First-principles data

| Crystal | Symmetry | Functional | Remark | Result | experimental value |
|---|---|---|---|---|---|
| barium strontium antimonide BaSrSb2 | P-62m, no. 189 | DFT-HSE06 | - | computed least direct gap 1.20 eV; computed band gap with spin-orbit coupling 0.42 eV; computed least direct gap with spin-orbit coupling 1.17 eV | - |
| TlAsBr3 | C2/m, no. 12 | DFT-HSE06 | - | computed least direct gap 2.77 eV; computed band gap with spin-orbit coupling 2.58 eV; computed least direct gap with spin-orbit coupling 2.70 eV | - |
| gadolinium molybdenum oxide Gd2MoO6 | I41/acd, no. 142 | DFT-HSE06 | - | computed least direct gap 3.87 eV | Gd2MoO6 (C2/c): band gap 3.28 eV (powder, absorption edge from reflection spectrum) |
| ZnSnSbAs | Cc, no. 9 | r2SCAN+rVV10 | - | computed least direct gap 0.18 eV; computed band gap with spin-orbit coupling 0.07 eV | - |
| strontium tin bromide SrSnBr4 | P2/m, no. 10 | DFT-HSE06 | - | computed least direct gap 3.62 eV; computed band gap with spin-orbit coupling 3.26 eV; computed least direct gap with spin-orbit coupling 3.54 eV | - |
| lanthanum palladium fluoride LaPdF7 | P21/c, no. 14 | DFT-HSE06 | - | computed least direct gap 4.34 eV; computed band gap with spin-orbit coupling 4.27 eV | - |
| La4N2TeSe2 | C2/m, no. 12 | r2SCAN+rVV10 | - | computed least direct gap 1.30 eV; computed band gap with spin-orbit coupling 1.18 eV | - |
| Fe3F8·2H2O | P-1 | DFT-HSE06 | - | computed least direct gap 1.34 eV | - |
| Mg2TeSe | P3m1, no. 156 | DFT-HSE06 | - | computed least direct gap 2.67 eV; computed band gap with spin-orbit coupling 2.38 eV; computed least direct gap with spin-orbit coupling 2.38 eV | - |
| Rb2TlHoF6 | I4/m | DFT-HSE06 | 4f levels left out | computed least direct gap 6.21 eV | - |
| K3Na5Cl8 | R-3m | DFT-HSE06 | - | computed least direct gap 6.45 eV; computed band gap with spin-orbit coupling 6.42 eV | - |
| gadolinium aluminum oxide Gd4Al4O11 | Pm, no. 6 | DFT-HSE06 | - | computed least direct gap 2.50 eV | - |